First-principles data

antiperovskite Ca3SnO [Pm-3m] by GGA-PBEsol -> cell volume per atom 21.8 Å³ per atom [experiment: volume 22.59 Å³/atom (diffraction)]
Li2AlGaTeSe3 [P1] by GGA-PBEsol -> cell volume per atom 24.6 Å³ per atom
YMoAs3 [P21/m] by GGA-PBEsol -> cell volume per atom 29.3 Å³ per atom
HgZn2STe2 [Cm] by Stillinger-Weber (force field) -> cell volume per atom 26.7 Å³ per atom
LaY5SbAs5 [P1] by PET-OMAD-S (machine-learned potential) -> cell volume per atom 25.4 Å³ per atom
MgHg2STeSe [P1] by HISS -> cell volume per atom 28.6 Å³ per atom
In3AlP2SbAs [Cm] by MACE-MPA-0 (machine-learned potential) -> cell volume per atom 27.8 Å³ per atom
Sc8AlIn3Se4 [R-3m] by SevenNet-l3i5 (machine-learned potential) -> cell volume per atom 21.9 Å³ per atom
KNaNb2O6 [P4/mmm] by GGA-PBEsol -> cell volume per atom 12.4 Å³ per atom
V2AlC [R3m] by GGA-PBEsol -> cell volume per atom 11.7 Å³ per atom
In3Te2S2 [P-1] by GGA-PBEsol -> cell volume per atom 25.9 Å³ per atom
Nb2V3Mo2 [R-3m] by GGA-PBEsol -> cell volume per atom 14.9 Å³ per atom